Simulation summary

Q: What does DFT-PBE give for Mg6SiSnGe [Imm2] (remark: doubtful: the gap is so narrow that the bands may be crossed or inverted)?
A: The theoretical direct band gap is 0.187 eV.

Q: What does PBE0@PBE give for the (010) surface of InI [Cmcm] (18.7 Å film)?
A: The theoretical direct band gap is 2.373 eV.

Q: What does DFT-PBE give for the (110) NaCl-type RbBr surface (12.4 Å thin film)?
A: The theoretical direct band gap is 3.659 eV.
Measurements on bulk RbBr (Fm-3m) find a band gap of 7.2 eV.

Task: estimate the DFT-PBEsol result for a (110) surface slab of HgSe (thickness ≈ 9 Å, Te substituted for the outermost Se).
Answer: theoretical direct band gap 0.447 eV